First-principles data

## La2YO3 (P-3m1), +1.2% (0001) biaxial strain
DFT (r2SCAN) results
lowest optical phonon at the zone centre (negative if imaginary): 105.1 cm⁻¹

## CaYAu2Ga4 (Amm2)
DFT-PBEsol results
phonon-limited resistivity at 300 K: 22.8 μΩ cm

## NbPt2 (Fd-3m), on the lattice of NbCo2
DFT (r2SCAN) results
remark: without LO-TO splitting
top optical phonon: 505 cm-1

## MgPb3Se3Te (R3m), keeping the CdPb3Se3Te lattice
DFT (r2SCAN) results
remark: without LO-TO splitting
top optical phonon: 271 cm-1

## NaLiNb2S4 (P-3m1)
LDA (VWN) results
mean electron mass: 0.56 m_e

## BeZnSi2P4 (I-4)
DFT-PBEsol results
remark: doubtful
mean electronic relative permittivity: 10.35
long-wavelength refractive index (mean over directions): 3.216

## Ti2NbV3N6 (R3)
hybrid DFT (HSE06) results
remark: doubtful: it includes the strain energy of another functional's geometry
energy of formation: -1.22 eV/atom

## LaFeNiSi2 (I-4m2)
DFT-PBEsol results
elastic constant C33: 156.1 GPa
elastic constant C44: 106.2 GPa
Poisson's ratio (Hill average): 0.252
longitudinal speed of sound in a polycrystal: 5.963 km/s
transverse speed of sound in a polycrystal: 3.434 km/s
elastic Debye temperature: 452.8 K

## AlB3P2Sb2 (Cmm2), pressure: 3 GPa
r²SCAN+SOC results
calculated band gap: 0.00 eV

## Sn2TiS2Se4 (P-3m1), +3% biaxial strain in (0001), no Poisson relaxation
HSE06+D3(BJ) results
calculated band gap: 0.82 eV

## Ti3C2N (P-3m1)
r²SCAN+SOC results
energy of formation: -1.38 eV/atom

## SmIr2Si2 (I4/mmm)
hybrid DFT (HSE06) results
calculated band gap: 0.00 eV

## La2PtO2 (I4/mmm)
sX-LDA results
calculated smallest direct gap: 1.345 eV

## PtPd2 (P-3m1), +3% (0001) biaxial strain
optB88-vdW results
density of states within about 0.2 eV of the Fermi level: 1.992 states/eV per atom
mean Fermi velocity: 2.919 10⁵ m/s
energy relative to the unstrained cell: 21.98 meV/atom
mean in-plane stress, positive in tension: 7.285 GPa

## alpha-RbN3 (I4/mcm)
vdW-DF-cx results
calculated band gap: 4.09 eV

## TaNi5 (C2/m)
r²SCAN+rVV10 results
volume: 11.4 Å³/atom

## HAlO2 (R3m)
DFT-PBEsol results
lattice constant a: 2.861 Å
lattice constant c: 13.13 Å
density: 3.210 g/cm³
mean distance to the nearest neighbour: 1.366 Å
expt.: HAlO2 (phase not stated): density 3.01 g/cm³

## YSc2GaN4 (Pmmm)
PET-OMAD-S (machine-learned potential) results
remark: without LO-TO splitting
top optical phonon: 620 cm-1

## Ca3BN3 (P4/mmm)
DFT (LDA) results
volume: 13.9 Å³/atom
expt.: volume 14.78 Å³/atom (diffraction)

## ScAl2In3Se6 (Cm)
DFT-PBEsol results
volume: 23.3 Å³/atom

## InNiSb (F-43m)
DFT (r2SCAN) results
volume: 20.0 Å³/atom

## Cu2CdSiS3Se (Cm)
DFT (r2SCAN) results
energy of formation: -0.61 eV/atom

## Cs2BaZn2Se4 (C2/m)
DFT-PBEsol results
shear modulus (Hill average): 12.47 GPa
Young's modulus (Hill average): 30.65 GPa
Poisson's ratio (Hill average): 0.229
longitudinal speed of sound in a polycrystal: 2.691 km/s
transverse speed of sound in a polycrystal: 1.595 km/s
elastic Debye temperature: 165.7 K

## PdCoSi2 (P21)
optB88-vdW results
remark: doubtful: it includes the strain energy of another functional's geometry
energy of formation: -0.28 eV/atom